First-principles data

ZnAl$_2$S$_4$ in I$\bar{4}$2m; HSE06; calculated direct gap E$_g$^dir 4.06 eV; calculated E$_g$ (with SOC) 4.04 eV; vs lab value: ZnAl2S4 (layered hexagonal): band gap 4.36 eV
TlUH2Cl8 in P-1, No. 2; r²SCAN+rVV10; calculated direct gap E$_g$^dir 1.69 eV; calculated E$_g$ (with SOC) 1.42 eV
C$_{24}$H$_{20}$CuN$_{14}$O$_6$ in P$\bar{1}$; HSE06; calculated direct gap E$_g$^dir 3.59 eV
PaTi$_2$O$_6$ in P$\bar{3}$1m; HSE06; calculated direct gap E$_g$^dir 1.41 eV; calculated E$_g$ (with SOC) 1.29 eV
C$_6$H$_4$N$_6$ in P2$_1$/c; HSE06; calculated direct gap E$_g$^dir 3.93 eV; calculated E$_g$ (with SOC) 3.93 eV
C$_6$H$_{16}$N$_2$O$_7$P$_2$Zn in P$\bar{1}$; r²SCAN+rVV10; calculated direct gap E$_g$^dir 5.71 eV
KAuI$_6$ in P$\bar{1}$; HSE06; calculated direct gap E$_g$^dir 1.65 eV; calculated E$_g$ (with SOC) 1.22 eV; calculated min. direct gap (incl. SOC) 1.54 eV
C$_{19}$H$_{14}$Cl$_2$O$_2$ in P$\bar{1}$; HSE06; calculated direct gap E$_g$^dir 4.46 eV; calculated E$_g$ (with SOC) 4.45 eV
C$_4$H$_8$Cl$_3$GaO in P2$_1$/m; HSE06; calculated direct gap E$_g$^dir 6.65 eV; calculated E$_g$ (with SOC) 6.56 eV
C$_8$H$_{18}$N$_{12}$ in P$\bar{1}$; HSE06; calculated direct gap E$_g$^dir 4.98 eV; calculated E$_g$ (with SOC) 4.98 eV
RbRhF$_6$ in R$\bar{3}$; HSE06; calculated direct gap E$_g$^dir 2.09 eV
RbCuZnSe$_2$ in Cmme; HSE06; calculated direct gap E$_g$^dir 3.05 eV; calculated E$_g$ (with SOC) 2.95 eV
KBiCl$_6$ in P1; HSE06; calculated direct gap E$_g$^dir 3.09 eV; calculated E$_g$ (with SOC) 2.81 eV; calculated min. direct gap (incl. SOC) 2.94 eV
Ag$_2$Cu$_2$F$_7$ in C2/m; HSE06; calculated direct gap E$_g$^dir 0.30 eV
Al2SbAs in I-42d; GW (G₀W₀@r²SCAN); calculated direct gap E$_g$^dir 2.12 eV; Z$_{VBM}$ 0.78; CBM quasiparticle weight Z 0.80; calculated E$_g$ (with SOC) 1.99 eV; calculated min. direct gap (incl. SOC) 1.99 eV
RbK2Cu2F7 in I4/mmm, No. 139; HSE06; calculated direct gap E$_g$^dir 3.53 eV
Ba$_2$IrH$_5$ in I4mm; HSE06; calculated direct gap E$_g$^dir 0.79 eV; calculated E$_g$ (with SOC) 0.79 eV; calculated min. direct gap (incl. SOC) 0.81 eV
Ba$_4$Pd$_3$O$_9$ in P1; r²SCAN; calculated direct gap E$_g$^dir 1.75 eV
K$_2$Np$_3$O$_8$(SeO$_3$)$_2$ in P$\bar{1}$; HSE06; calculated direct gap E$_g$^dir 3.37 eV
Cs$_2$InTiI$_6$ in C2/m; HSE06; calculated direct gap E$_g$^dir 1.75 eV; calculated E$_g$ (with SOC) 1.69 eV
K$_2$CrWN$_4$ in P1; r²SCAN; calculated direct gap E$_g$^dir 0.76 eV; calculated E$_g$ (with SOC) 0.43 eV
CaCTeO$_5$ in Pbca; HSE06; calculated direct gap E$_g$^dir 5.48 eV; calculated E$_g$ (with SOC) 5.44 eV; calculated min. direct gap (incl. SOC) 5.44 eV
AuI in P4$_2$/ncm; HSE06; calculated direct gap E$_g$^dir 2.61 eV; calculated E$_g$ (with SOC) 1.96 eV; calculated min. direct gap (incl. SOC) 2.40 eV
K$_2$PtH$_6$ in Fm$\bar{3}$m; HSE06; calculated direct gap E$_g$^dir 5.17 eV; calculated E$_g$ (with SOC) 4.86 eV; calculated min. direct gap (incl. SOC) 5.01 eV
Cs$_2$RbInAs$_2$ in Ibam; r²SCAN+rVV10; calculated direct gap E$_g$^dir 0.92 eV
La$_3$CrN$_5$ in I4/mcm; GW (G₀W₀@r²SCAN); calculated direct gap E$_g$^dir 1.19 eV; Z$_{VBM}$ 0.73; CBM quasiparticle weight Z 0.77; calculated E$_g$ (with SOC) 1.12 eV; calculated min. direct gap (incl. SOC) 1.14 eV
ε-MoO$_3$; HSE06; calculated direct gap E$_g$^dir 4.23 eV; calculated E$_g$ (with SOC) 3.29 eV; vs lab value: MoO3 (orthorhombic alpha-MoO3, Pnma): smallest direct gap 3.2 eV (nanostructure, diffuse reflectance spectroscopy); MoO3 (α, orthorhombic, Pnma): optical gap 3.1 eV (powder, 298 K, approximate, UV-Vis diffuse reflectance)
LaSbTe in Pnma; HSE06; calculated direct gap E$_g$^dir 0.82 eV; calculated E$_g$ (with SOC) 0.38 eV; calculated min. direct gap (incl. SOC) 0.78 eV
La2Ti2O7 in Cmc21; GW (G₀W₀@r²SCAN); calculated direct gap E$_g$^dir 4.95 eV; Z$_{VBM}$ 0.75; CBM quasiparticle weight Z 0.76; calculated E$_g$ (with SOC) 4.80 eV; calculated min. direct gap (incl. SOC) 4.93 eV; vs lab value: La2Ti2O7 (monoclinic perovskite, P21): band gap 3.8 eV
Tl$_3$Mg$_2$PaS$_6$ in C2/m; r²SCAN; calculated direct gap E$_g$^dir 1.83 eV; calculated E$_g$ (with SOC) 1.54 eV
YAl$_3$Cl$_{12}$ in P3$_1$12; HSE06; calculated direct gap E$_g$^dir 5.56 eV; calculated E$_g$ (with SOC) 5.55 eV
Na5Fe3F14 in P21/c; HSE06; calculated direct gap E$_g$^dir 4.67 eV